Ga8N3P3Sb2 [Pm], neutral antisite Ga on the Sb sublattice (site 1 of 2), 32-site supercell, all Δμ = 0 relative to the elemental phases | HSE06 (remark: doubtful: it includes the strain energy of another functional's geometry) | formation energy 0.8 eV
cadmium sulfide [P42/mnm] | Stillinger-Weber (force field) | volume per atom 27 A^3/atom [experiment: CdS (F-43m): volume 24.81 Å³/atom (diffraction)]
Nb3WC4 [R-3m], substitutional Mo impurity at the W site, on 1 of 4 sublattice sites | r2SCAN+SOC | substitution energy -0.3 eV
La5Si3O [P63/mcm], substitutional B impurity at the O site, on 1 of 4 sublattice sites | BLYP (remark: doubtful: it includes the strain energy of another functional's geometry) | substitution energy 6.4 eV
Sc5HfN6 [C2/m], (010) facet, slab thickness = 14.2 Å | r²SCAN | work function 2.1 eV
Ta2MoN3 [P-62m], neutral Ta-on-Mo antisite, 36-atom cell, from the pure elements | LDA (remark: doubtful: it includes the strain energy of another functional's geometry) | formation energy -2.1 eV
Cd2ZnS2Te [Cm] | HSE06 | calculated minimum direct band gap 1.427 eV
KSnH [Ama2] | PBEsol | electron effective mass 0.42 m₀
RbMnVCl6 [P312] | PBEsol | magnetic moment per atom 0.8 Bohr magnetons per atom
VZnCd2Ga3 [C2/m] | r2SCAN+SOC | volume per atom 18 A^3/atom
Nb2W [I4/mmm], (001) facet, slab thickness = 14.6 Å | HSE06 (remark: doubtful: it includes the strain energy of another functional's geometry) | specific surface energy 2.6 J/m^2
strontium trisulfide [Aea2], (100) facet, slab thickness = 6.7 Å | HSE06 | VBM depth below vacuum 5.3 eV
auricupride (AuCu3), (311) facet, slab thickness = 6.7 Å | PBEsol | DOS within ~0.2 eV of EF 0.287 states/eV per atom
ZrGe5N8 [I-4], neutral Ge vacancy (site 1 of 2), 28-site supercell, all Δμ = 0 relative to the elemental phases | r²SCAN | formation energy 7.7 eV
hafnium dodecaboride [Fm-3m] | LDA | DOS within ~0.4 eV of EF 0.100 states/eV per atom
BeZn2TeSe2 [Cm] | PBEsol | electron effective mass 0.13 m₀
SiSSe [P21/c], isolated sheet, layer number N = 1 | r2SCAN+D3(BJ) | calculated bandgap 3.3 eV
Ga2SeS [Pm], sheet, 1 layer | TASK | calculated bandgap 3.3 eV
TaW2SnS8 [Cm] | optB86b-vdW | DOS within ~0.4 eV of EF 0.302 states/eV per atom
MoWTi4Al6 [Cm] | r²SCAN | W–neighbour distance averaged over the 12 closest atoms 2.797 angstrom | Mo–neighbour distance averaged over the 12 closest atoms 2.799 angstrom
Mg3Pd2In [P4/mmm], (110) surface, 4.4 Å film | vdW-DF3-opt1 | work function 4.1 eV
YZrZn4 [F-43m], neutral Zr vacancy, 24-site supercell, all Δμ = 0 relative to the elemental phases | PET-OMat-S (machine-learned potential) | formation energy 0.7 eV
VPd [Pnma], (110) facet, slab thickness = 3.9 Å | HSE06 | DOS within ~0.2 eV of EF 0.621 states/eV per atom
MgRuO4, (001) thin film, with a thickness of about 10 Å, orientation given in the ordered crystal's own axes | HSE06 | VBM depth below vacuum 6.7 eV
TiTaC [R3m], Sn substituting for Ta (site 1 of 2), 1 in 8 | AM05 | DOS within ~0.4 eV of EF 0.650 states/eV per atom
La2Ni3GaGe4 [P-4m2], neutral antisite Ga on the La sublattice, 30-site supercell, all Δμ = 0 relative to the elemental phases | r²SCAN | formation energy 3.9 eV
ScTaRuFe [F-43m], (110) surface, 8.7 Å film | r2SCAN-L | DOS within ~0.2 eV of EF 0.783 states/eV per atom
LaY4Ag [P4/mmm] | PBEsol | C33 50.05 GPa | C44 33.71 GPa | Poisson's ratio (Hill) 0.298 | longitudinal sound speed in the polycrystalline material 3.553 km/s | transverse acoustic velocity vT in polycrystalline form 1.907 km/s | Debye temperature from elastic constants 206.3 K
A15 Mo3Al [Pm-3n], substitutional Bi impurity at the Mo site, 4.17% Bi doping | r²SCAN | cell parameter a 4.983 angstrom | average of the 14 shortest interatomic distances from the doping site 2.962 angstrom | volume change per atom 2.211 %
BiIn3Se6 [P21/m], (010) facet, slab thickness = 8.3 Å | PBEsol | specific surface energy 0.3 J/m^2
Cd3Hg2SeTe4 [R3m], (11-20) facet, slab thickness = 6.8 Å | r2SCAN+D3(BJ)-ATM | VBM depth below vacuum 5.3 eV
In3AlP3As [Cm], neutral As vacancy (site 2 of 2), 32-site supercell | r2SCAN+rVV10 (remark: doubtful: the moment doesn't fit the electron count, so bands are partly filled on this k-mesh) | total spin moment ms of the cell 0.889 μB | highest spin moment of any atom 0.105 μB